First-principles data

formula	symmetry	case	theory	remark	result	experimental value
Mo3SSe4Te	Cm, monoclinic	-	PBE+D3(BJ)	-	E_f -0.66 eV/atom	-
TiSi (titanium monosilicide)	Fm-3m, cubic	(110) slab, 7.1 Å thick film	GGA-PBEsol	-	mean density of states in a window of roughly ±0.2 eV centred on EF 0.909 states/eV per atom	-
Bi2Te2Se	R3m, rhombohedral	two-dimensional (2D) nanosheet, 1L	HSE06@PBE	-	calculated minimum direct band gap 1.894 eV	bulk Bi2Te2Se (R-3m): band gap = 0.3 eV
LuMg3	Pm-3m, cubic	(111) slab, 5.2 Å thick film	GGA-PBE	-	mean density of states in a window of roughly ±0.2 eV centred on EF 1.164 states/eV per atom	-
NaYS2 (sodium yttrium sulfide)	R-3m, rhombohedral	-	HSE06@PBE	-	calculated widest band gap in the vicinity of the Fermi level 3.392 eV; calculated gap between the highest occupied and lowest unoccupied levels 3.392 eV	NaYS2 (R-3m): band gap = 4.01 eV (doped, band edge in photoluminescence excitation)
In2Al3P3Sb2	Cm, monoclinic	-	PET-MAD-S 1.6 (machine-learned potential)	-	E_f -0.38 eV/atom	-
ZnCdSSe	R3m, rhombohedral	(11-20) slab, 6.0 Å thick film	r²SCAN	-	ionisation energy 6.06 eV	-
CoFeB	Ima2, orthorhombic	(010) slab, 5.0 Å thick film	GGA-PBE	doubtful: it includes the strain energy of another functional's geometry	surface energy 3.38 J m-2	-
TlScSe2	R-3m, rhombohedral	(11-20) slab, 5.8 Å thick film	GGA-PBE	-	E_vac − E_CBM 3.60 eV	-
Al2Ru4NbTi	R-3m, rhombohedral	(10-10) slab, 6.2 Å thick film	GGA-PBE	doubtful: it includes the strain energy of another functional's geometry	surface energy 2.71 J m-2	-
MoPt	Pmma	(100) surface, 9.0 Å film	GGA-PBE	-	mean density of states in a window of roughly ±0.2 eV centred on EF 0.956 states/eV per atom	-
ZnCd2S2Se	P3m1, trigonal	(11-20) slab, 4.1 Å thick film	MACE-MPA-0 (machine-learned potential)	-	surface energy 0.20 J m-2	-
AlInO3	C2/m, monoclinic	(001) slab, 5.9 Å thick film	GGA-PBE	-	surface energy 1.15 J m-2	-
sulvanite-type copper niobium sulfide	-	-	r²SCAN+D3(BJ)-ATM	-	electron effective mass 1.20 m₀	-
Zn3MgSi4N8	P1, triclinic	-	GGA-PBEsol	-	average volume per atom 10.4 Å³ per atom	-
CdO (cadmium monoxide)	Fm-3m, cubic	neutral Cd_{i}, 32-atom cell, O-rich growth conditions	SCAN	doubtful: it includes the strain energy of another functional's geometry	defect formation enthalpy ΔHf 7.47 eV	-
Pt4RuIrNi2Si8	Cm	-	SevenNet-0 (machine-learned potential)	-	E_f -0.65 eV/atom	-
Cd2SrPAs	P4mm, tetragonal	-	r²SCAN	-	length of lattice vector a 4.420 Å; cell parameter along the c axis 7.163 Å	-
HgMgSeTe	R3m, rhombohedral	(11-20) slab, 11.1 Å thick film	GGA-PBE	doubtful: it includes the strain energy of another functional's geometry	surface energy 0.25 J m-2	-
Ga3AlLu4O12	R3, rhombohedral	-	PBE+D3(BJ)	-	mh* (harmonic average over directions) 2.024 m₀	-
Th3P4-type trihafnium tetranitride	-	neutral V_{N}, 28-atom cell, N-rich growth conditions	SevenNet-0+D3(BJ) (machine-learned potential)	-	defect formation enthalpy ΔHf 2.68 eV	-
AlGa2PAs2	P3m1, trigonal	-	GGA-PBE	-	calculated minimum direct band gap 0.768 eV	-
Al3CuPt	P-3m1, trigonal	neutral Pt_{i}, 30-atom cell, μi = μi(pure element)	SevenNet-0 (machine-learned potential)	-	defect formation enthalpy ΔHf -1.60 eV	-
Ag3Zn	Pm-3m	(111) surface, 4.6 Å film	GGA-PBEsol	-	calculated energy band gap 0.00 eV	-